InGaSe2 (P-3m1), sheet, 1 layer by PBE+D3 → calculated band gap 1.6 eV
c-Si(111) surface, hydrogen-terminated film, 9.5 Å thick by HSEsol → calculated band gap 1.7 eV; vs measured: bulk Si (diamond cubic, Fd-3m): band gap 1.17 eV (0 K, literature experimental gap versus temperature)
FeCoB2 (Pmc21), (010) surface, 3.9 Å film by PBE → calculated band gap 0.0 eV
ordered Mg₀.₅Cd₀.₅ZrNi₂In (Amm2, No. 38) by PBEsol → calculated band gap 0.0 eV
ordered In₀.₅Ga₀.₅P₀.₅As₀.₅ (I2₁2₁2₁, No. 24) by r²SCAN → calculated band gap 1.0 eV
SrSiN2 (P21/c), (010) surface, 3.6 Å film by HSE06@PBE → calculated band gap 2.6 eV; vs measured: bulk SrSiN2 (P21/c): optical gap 4.2 eV (roughly, at an unstated temperature)
Ag₆SbAsO₈ (P23, No. 195) by revTPSS → calculated band gap 0.0 eV
MoIr (P-6m2), (11-20) surface, 4.1 Å film by LDA → calculated band gap 0.0 eV; vs measured: bulk MoIr (Pmma): band gap 0 eV (a metal, no gap)
HfSnO₄(010) surface (P2₁/m, No. 11), film thickness 7.0 Å by PBE0@PBE → calculated band gap 5.2 eV
ordered In₀.₅Ga₀.₂₅Al₀.₂₅Sb(112̄0) surface (P3m1, No. 156), film thickness 8.9 Å by PBEsol → calculated band gap 1.0 eV
chalcopyrite AgAlS2 (I-42d), (110) surface, 8.0 Å film by HSE06 → calculated band gap 3.2 eV; vs measured: bulk AgAlS2 (I-42d): band gap 3.13 eV (single crystal, room-temperature gap)
CuPt-ordered InP₀.₅As₀.₅ by HSE06 → calculated band gap 0.9 eV
BiSb(112̄0) surface (R3m, No. 160), film thickness 11.2 Å by LDA (remark: doubtful: the gap is so narrow that the bands may be crossed or inverted) → calculated band gap 0.1 eV
PbBi, film with its surfaces parallel to the (110) planes, approx. thickness: 12 Å, orientation: {100} (parent cubic basis), substitution: Ga for outermost Pb by PBEsol → calculated band gap 0.0 eV
ordered CuBr₀.₅Cl₀.₅ (Cm, No. 8) by r²SCAN → calculated band gap 0.9 eV
CdSiCTe (P3m1), (11-20) surface, 3.9 Å film by PBE → calculated band gap 1.5 eV
zero-dimensional perovskite Cs4PbBr6 (R-3c) by revPBE → calculated band gap 4.0 eV; vs measured: optical gap 3.6 eV (powder, 295 K, diffuse reflectance)
LiCuS(112̄0) surface (P6₃/mmc, No. 194), film thickness 7.8 Å by B3LYP → calculated band gap 3.9 eV; vs measured: LiCuS (phase not stated): optical gap 2.5 eV (assuming forbidden direct transition, sputtered film, optical transmission and reflection)
2H-SnS₂, 2D sheet, 2 layers thick by LDA → calculated band gap 1.3 eV; vs measured: SnS2 (P-3m1): band gap 2.27 eV (monolayer)
paratellurite (TeO₂), (001) facet, film thickness 11.2 Å by HSE06 → calculated band gap 4.2 eV; vs measured: bulk TeO2 (P43212): band gap 3.69 eV (powder, 295 K, diffuse reflectance)
BiSbSTe₂ (R3m, No. 160), 2D sheet, 2 layers thick by HSE06 → calculated band gap 0.8 eV
3R graphite (C), 2D sheet, 4 layers thick by HSE06 → calculated band gap 0.0 eV; vs measured: C (graphene): band gap 0.5 eV (monolayer, film, epitaxial layer periodically bonded to SiC substrate, grown at 1360 C; not free-standing graphene, angle-resolved photoemission)
zinc blende ZnSe by HSE06@PBE → calculated band gap 2.1 eV; vs measured: band gap 2.82 eV
SrPbF₄(112̄0) surface (R3̄m, No. 166), film thickness 8.3 Å by HSE06@PBE → calculated band gap 6.1 eV
ordered W₀.₅Mo₀.₅Te₂ (P6̄m2, No. 187) by HSE06 → calculated band gap 1.1 eV
orthorhombic MgSiN₂(100) surface (Pna2₁, No. 33), film thickness 10.6 Å by PBE0@PBE → calculated band gap 4.2 eV; vs measured: bulk MgSiN2 (wurtzite-type superstructure, orthorhombic, Pna21): band gap 5.6 eV (powder, X-ray absorption and emission spectroscopy)
GeSb₂Te₄ (R3m, No. 160) by rev-vdW-DF2 → calculated band gap 0.2 eV
SnCuO₂ (P4mm, No. 99) by LDA (remark: doubtful: it relaxed to a cell whose proportions differ from the given one's by over 8%) → calculated band gap 0.0 eV
Cd₂HgSTe₂(010) surface (Imm2, No. 44), film thickness 6.7 Å by HSE06@PBE → calculated band gap 1.5 eV
ReCoP(010) surface (Pnma, No. 62), film thickness 7.6 Å by LDA → calculated band gap 0.0 eV
ordered Mg₀.₅Cd₀.₂₅Zn₀.₂₅O(010) surface (Cm, No. 8), film thickness 5.1 Å by HSE06 → calculated band gap 3.2 eV
LiAlS₂(112̄0) surface (P3m1, No. 156), film thickness 11.3 Å by r²SCAN → calculated band gap 2.9 eV